[HSE] Ag₂GeS₃ (space group Imm2), (100) facet, film thickness 7.6 Å: computed band gap = 2.41 eV [observed: bulk Ag2GeS3 (Cmc21): band gap = 1.98 eV (optical absorption edge)]
[r²SCAN] SrAu2Sn2 (space group P4/nmm), (100) surface, 4.6 Å film: work function = 3.49 eV
[N12] RaAgPoF (space group P4/nmm): computed band gap = 0.51 eV
[r²SCAN] YRhBC (space group P4/nmm), Si substituting for C, 1 in 8: lattice constant a = 3.759 Å, lattice constant c = 7.783 Å, mean distance from the doped site to its nearest neighbour = 1.993 Å, change in volume per atom = 3.924 %
[GGA-PBEsol] intermetallic MgAg₆Al (space group P4/mmm), neutral Mg_Al, 32-atom supercell, referenced to the pure elements: formation energy = -0.29 eV
[GGA-PBEsol] ZnSiO₃ (space group Ibam) (remark: doubtful: the cells may differ in a second way, such as a distortion that only some of them made, so their differences needn't come from the stated change): hole mass (harmonic mean over directions) = 1.584 m_e
[r²SCAN] intermetallic CoNi₂Ga₆ (space group P3̄m1), neutral Co_Ni, 36-atom supercell: mean outward shift of the defect site's first shell of neighbours = -0.020 Å, largest shift of a host atom = 0.023 Å
[GGA-PBEsol] strontium aluminum oxide SrAl₂O₄ (space group Ama2), N_O (site 1 of 3), doped with 3.12% nitrogen: net spin moment of the cell = 1 μB, largest spin moment on one atom = 0.558 μB
[r²SCAN] CoPSe (space group P2₁/c), (100) facet, film thickness 5.5 Å: computed band gap = 0.00 eV
[GGA-PBEsol] titanium copper silicide Ti₃Cu₄Si₂ (space group P6̄2m), neutral Ti_Cu (9-fold site), 27-atom supercell: density of states within about 0.4 eV of the Fermi level = 0.662 states/eV per atom
[HSE] La6AlBi (space group P4/mmm), In substituting for Al, 1 in 4: density of states within about 0.4 eV of the Fermi level = 1.004 states/eV per atom
[r²SCAN] hafnium zirconium molybdenum nitride HfZrMoN₃ (space group P6̄m2), neutral V_N (next to 3 Hf and 3 Zr), 48-atom supercell: mean outward shift of the defect site's first shell of neighbours = 0.024 Å, largest shift of a host atom = 0.037 Å
[vdW-DF2] rubidium nickel chloride Rb₂NiCl₅ (space group I4mm), (100) facet, film thickness 14.1 Å: largest spin moment on one atom = 0.662 μB
[HSE12s] Ca2Cu4Ga3Si (space group P-4m2): density of states within about 0.4 eV of the Fermi level = 0.348 states/eV per atom
[HISS] CdZn₃Se₂Te₂ (space group Cm), (010) facet, film thickness 10.5 Å (remark: doubtful: it includes the strain energy of another functional's geometry): surface energy = 0.28 J/m²
[r²SCAN] intermetallic YPdAl (space group Pnma): density of states within about 0.4 eV of the Fermi level = 0.477 states/eV per atom